DFT results

crystal & symmetry & system & theory & result & experiment \\
\hline
ordered Sc$_{2}$Te$_{0.75}$Se$_{2.25}$ & C2 & ε$_{biax}$ = +4.5% in the (010) plane & HSE & calculated band gap 1.27 eV & - \\
CdZn$_{2}$Mg$_{3}$S$_{3}$Se$_{3}$ & Cm & - & r²SCAN & electron effective mass 0.20 m_e & - \\
AuCoBa$_{2}$N$_{2}$ & Pmmm & - & HSE & calculated band gap 0.00 eV & - \\
Cu$_{2}$Rh$_{5}$ & Immm & uniaxial strain ∥ [001]: -2.4% & HSE & density of states within about 0.2 eV of the Fermi level 0.791 states/eV per atom; energy relative to the unstrained cell 6.968 meV/atom; uniaxial stress, positive in tension -7.261 GPa & - \\
PtPdMnO$_{6}$ & P$\bar{3}$1c & antiferromagnetic order between adjacent (0001) planes & HSE & calculated smallest direct gap 2.913 eV; largest spin moment on one atom 3.071 μB & - \\
C$_{22}$H$_{12}$N$_{2}$O$_{2}$S & P$\bar{1}$ & at 4 gigapascals & SevenNet-l3i5+D3(BJ) (machine-learned potential) & volume 7.9 Å³/atom & C22H12N2O2S (P-1) at ambient pressure: volume 10.21 Å³/atom (173 K, diffraction) \\
CdPtIr$_{5}$La$_{2}$ & Cm & at 10 gigapascals & GGA-PBEsol & volume 17.9 Å³/atom & - \\
MoMn$_{3}$Nb$_{2}$ & R$\bar{3}$m & - & GGA-PBEsol & elastic constant C13 170.2 GPa; elastic constant C33 337.1 GPa; elastic constant C44 66.07 GPa; largest spin moment on one atom 1.066 μB; Poisson's ratio (Hill average) 0.348; longitudinal speed of sound in a polycrystal 6.015 km/s & - \\